RbAgLa2Se4 [R-3m] was studied in r2SCAN+rVV10, where its formation energy from the elements equals -1.77 eV per atom. Within r2SCAN meta-GGA, FeGe₅La₂Mn₂ [#99] is found to have a formation energy from the elements of -0.47 eV per atom. Within r2SCAN meta-GGA, AlMg₃Yb₄ [#229] is found to have a K0 of 35 GPa. BF₂LiO [#33] was studied in DFT (PBE), where its formation energy from the elements equals -2.74 eV per atom. NiMnO2 [R-3m] was studied in r2SCAN+rVV10, where its highest magnetic moment on any atom equals 4.11 μB, its μ0M equals 0.00 T and its lowest energy among non-FM spin configurations, referenced to FM equals -134 meV per magnetic atom. Within DD-RSH-CAM with spin-orbit coupling, defect chalcopyrite mercury gallium telluride is found to have a calculated excess of the smallest direct bandgap over the fundamental bandgap at the DD-RSH-CAM level of 0.00 eV. Within r2SCAN meta-GGA, KAl(CO3)2 [R-3m] (no spin) is found to have a modulus of elasticity in shear of 39 GPa and an E of 100 GPa. Li3Fe2O5 [C2/m] was studied in r2SCAN meta-GGA, where its calculated band gap Eg equals 0.55 eV. Within r2SCAN+rVV10, Co2(PO4)F [I41/amd] is found to have a calculated band gap Eg of 1.27 eV. copper(II) tetracyanonickelate [#63] was studied in r2SCAN+rVV10, where its formation energy from the elements equals 0.38 eV per atom. Within r2SCAN meta-GGA, Co₂Mn₂RhSb [#164] is found to have a formation energy from the elements of -0.26 eV per atom. Within r2SCAN+rVV10, Cs2TlGdTe4 [I-42m] (remark: the magnetic order is undecided) is found to have a highest magnetic moment on any atom of 7.06 μB, a μ0M of 0.25 T and a lowest energy among non-FM spin configurations, referenced to FM of 0.0 meV per magnetic atom. Within r2SCAN+U, perovskite rubidium trifluoromanganate [#221] is found to have a D_calc of 4.29 g/cm3 and an energy relative to the most stable decomposition products of -26 meV/atom. In the lab, RbMnF3 (Pm-3m) shows a density of 4.317 g/cm³ (cubic perovskite, 300 K, X-ray density). PRuTh [#194] was studied in DFT (PBEsol), where its magnetic moment equals 0.00 μB/atom. Bi₂Te₄Zn [#156] was studied in r2SCAN+rVV10, where its atomic volume equals 33.2 Å3/atom. LiH4BO4 [I-4] was studied in r2SCAN+rVV10, where its atomic volume equals 7.9 Å3/atom. Experimentally, LiH4BO4 (Pbca) has a volume of 7.76 Å³/atom (120 K, diffraction). HfLuO₆Ta [#15] was studied in DFT (PBE), where its calculated band gap Eg equals 2.97 eV. PTe₂Ti₂ [#166] was studied in r2SCAN+D4, where its calculated band gap Eg equals 0.00 eV. When it is measured, the band gap is 0 eV (rhombohedral tetradymite type, metallic, no gap). Within HSEsol, K₂LiP₂Sc [#72] is found to have an atomic volume of 24.8 Å3/atom. ZnGeTe2 [Pnma] was studied in HSE06 hybrid DFT, where its calculated minimum direct energy gap equals 1.91 eV. S₄Th₂Y [#123] was studied in r2SCAN meta-GGA, where its K0 equals 99 GPa. Hg₃O₈Re₂ [#2] (without spin polarization) was studied in r2SCAN+rVV10, where its atomic volume equals 16.7 Å3/atom. CClW [#59] was studied in r2SCAN+rVV10, where its D_calc equals 7.65 g/cm3, its energy relative to the most stable decomposition products equals 380 meV/atom, its cohesive energy Ec equals 6.00 eV per atom and its electronic density of states at the Fermi level N(EF) equals 0.33 per eV per atom. Within r2SCAN meta-GGA, Al₃Hf₂NbV₃ [#166] is found to have a formation energy from the elements of -0.28 eV per atom. B₆Cr₂Gd [#71] was studied in r2SCAN meta-GGA, where its magnetic moment equals 0.66 μB/atom. Within HSE06 hybrid DFT, BCCaF₅O₂ [#20] is found to have a calculated band gap Eg of 7.07 eV. Sb2O3 [Iba2] was studied in r2SCAN meta-GGA, where its formation energy from the elements equals -1.38 eV per atom. As measured, Sb4O6 (cubic, Fd-3m) has a formation enthalpy of -1440.6 kJ/mol (298 K). Within r2SCAN, harmonic, RaIn2Po4 [I422] is found to have a minimum optical phonon frequency at q = 0 (r2SCAN, imaginary given as negative) of 17 cm^-1, an ω_max(Γ) (r2SCAN, no LO-TO splitting) of 164 cm^-1, a r2SCAN minimum phonon frequency ω_min over cell-doubling modes (< 0 if imaginary) of 19 cm^-1, a phonon ω_min (r2SCAN, negative if imaginary, else 0) of 0 cm^-1, a max. phonon freq. (r2SCAN) of 167 cm^-1 and a centre of gravity of the r²SCAN vibrational density of states of 76 cm^-1. LaLu3S6 [P21/m] was studied in r2SCAN meta-GGA, where its formation energy from the elements equals -2.39 eV per atom. Within HSE06 hybrid DFT, AgF3 [R-3c] is found to have an atomic volume of 15.3 Å3/atom. CrKMnSe₂ [#131] was studied in r2SCAN meta-GGA, where its D_calc equals 4.24 g/cm3, its energy relative to the most stable decomposition products equals 32 meV/atom and its cohesive energy Ec equals 3.51 eV per atom. AsLiSr [#62] was studied in r2SCAN+rVV10, where its atomic volume equals 22.9 Å3/atom. In experiments on it, the volume is 23.13 Å³/atom (295 K, diffraction).